First-principles data

Within DFT-r2SCAN, the (10-10) face of Sc₂PdGa₃ (P6₃/mmc, no. 194) (thickness t = 4.6 Å) is found to have a surface formation energy of 1.3 J/m2.
Within DFT-HSE06, the (101) face of TaNi₄Al₅ (P4/mmm, no. 123) (thickness t = 11.2 Å) is found to have a workfunction of 4.4 eV.
Within DFT-PBEsol, the (110) face of CaZr₄Zn₅ (P4/mmm, no. 123) (thickness t = 7.1 Å) is found to have a workfunction of 3.9 eV.
Within PBEsol+D3(BJ), a (100)-oriented film of ordered Hg₀.₅Zn₀.₅Se (thickness ≈ 11 Å, indexed as {10-10} in the underlying hexagonal cell, S substituted for the outermost Se) is found to have a calculated energy gap of 1.2 eV.
Within DFT-PBEsol, neutral lithium at an interstitial site in La₂ScFeO₆ (P-1, no. 2) (30-atom simulation cell) (remark: not the ground state) is found to have a net spin magnetization integrated over the cell of 14 Bohr magnetons and a largest single-site spin moment (m_max) of 3.735 Bohr magnetons.
The (100) face of Ni₅Cu₆ (C2/m, no. 12) (thickness t = 12.2 Å) was studied in MS-PBEl, where its near-Fermi-level density of states (DOS, window half-width ≈ 0.2 eV) equals 1.127 states/eV per atom.
ordered Nb₂Se₀.₇₅S₀.₂₅ (I4mm, no. 107) was studied in rVV10, where its ΔEf equals -0.5 eV atom⁻¹.
Within DFT-PBEsol, magnesium cyanamide (I-42d, no. 122) is found to have an effective mass of electrons of 0.75 m₀.
A neutral hafnium antisite on the aluminum site in HfCoAl (P31m, no. 157) (27-atom simulation cell) was studied in MS-PBEl, where its near-Fermi-level density of states (DOS, window half-width ≈ 0.4 eV) equals 0.649 states/eV per atom.
Se substituting for F in rutile MgF2 (P42/mnm) (under -1% of biaxial strain in the (001) plane, 1 in 16) was studied in HSE06@PBE, where its calculated width of the largest electronic gap close to EF equals 3.149 eV, its calculated highest occupied to lowest unoccupied eigenvalue gap equals 1.832 eV, its net spin magnetization integrated over the cell equals 1 Bohr magnetons and its largest single-site spin moment (m_max) equals 0.367 Bohr magnetons. Experimentally, undoped MgF2 (P42/mnm) has a band gap of 12.2 eV.
Within AM05, a neutral rhodium antisite on the aluminum site (site 8 of 8) in IrRh₂Al₈ (P1, no. 1) (33-atom simulation cell) is found to have a near-Fermi-level density of states (DOS, window half-width ≈ 0.4 eV) of 0.361 states/eV per atom.
PtGaGe (F-43m, no. 216) was studied in DFT-r2SCAN, where its unit-cell edge length a equals 5.968 Å.
A (010) film of MnFe3Co (about 8 Å thick (on the ordered crystal's own axes), with Pd for the outermost Mn) was studied in DFT-HSE06, where its net magnetic moment μ equals 2.5 μ_B/atom.
InGa4N5 (Cm) was studied in DFT (LDA), where its calculated width of the largest electronic gap close to EF equals 1.135 eV and its calculated highest occupied to lowest unoccupied eigenvalue gap equals 1.135 eV. Experiment gives InGa4N5 (alloy, P63mc) a band gap of 2.66 eV (film, 45 nm, band-edge photoluminescence peak).
Within HSE06+D3, a sheet of SiP (R3m) (1 layer) is found to have a calculated minimum direct band gap of 3.047 eV and a direction-averaged hole mass mh (harmonic mean) of 2.785 m₀. In the lab, bulk SiP (Cmc21) shows a band gap of 1.71 eV.
Within DFT (LDA), a neutral oxygen vacancy defect (site 3 of 4) in monoclinic lead selenate (pure-element reservoirs, 24-atom supercell) (remark: doubtful: it includes the strain energy of another functional's geometry) is found to have an E_form of 1.2 eV.
The (010) face of CdZn₂S₃ (Cc, no. 9) (thickness t = 11.7 Å) was studied in DFT-r2SCAN, where its mean distance to the closest neighbouring atom equals 2.331 Å, its z_max − z_min of the slab's atomic positions equals 10.12 Å and its min. internuclear distance equals 2.245 Å.
Within HISS, the (110) surface of K2NaRhF6 (Fm-3m) (5.9 Å film) is found to have a calculated energy gap of 5.6 eV.
A neutral niobium vacancy defect (14-fold site) in Nb₃Ru₄Ga (R-3m, no. 166) (32-atom simulation cell) was studied in r²SCAN+SOC, where its near-Fermi-level density of states (DOS, window half-width ≈ 0.4 eV) equals 0.551 states/eV per atom.
TiVO4 (C2/m) was studied in DFT-PBEsol, where its lowest optical phonon frequency at Γ (imaginary shown as negative) equals 133.8 cm-1.
The (11-20) face of ordered Cd₀.₅Hg₀.₅S (R3m, no. 160) (thickness t = 8.3 Å) was studied in HSE06@PBE, where its calculated minimum direct band gap equals 1.975 eV.
Within DFT-PBEsol, Be substituting for Cu in Cu2Al3 (P-3m1) (1 in 12) is found to have a substitution energy E_sub of 1.1 eV.
TiW₂ (Fd-3m, no. 227) was studied in LAK, where its near-Fermi-level density of states (DOS, window half-width ≈ 0.4 eV) equals 0.437 states/eV per atom.
Lead on the tungsten site in WRh₃ (P6₃/mmc, no. 194) (1-in-6 replacement) was studied in DFT-r2SCAN, where its unit-cell edge length a equals 5.486 Å, its c-axis lattice parameter equals 4.391 Å, its average distance from the dopant site to its 12 nearest neighbors equals 2.790 Å and its ΔV/V (per-atom volumes) equals 1.889 %.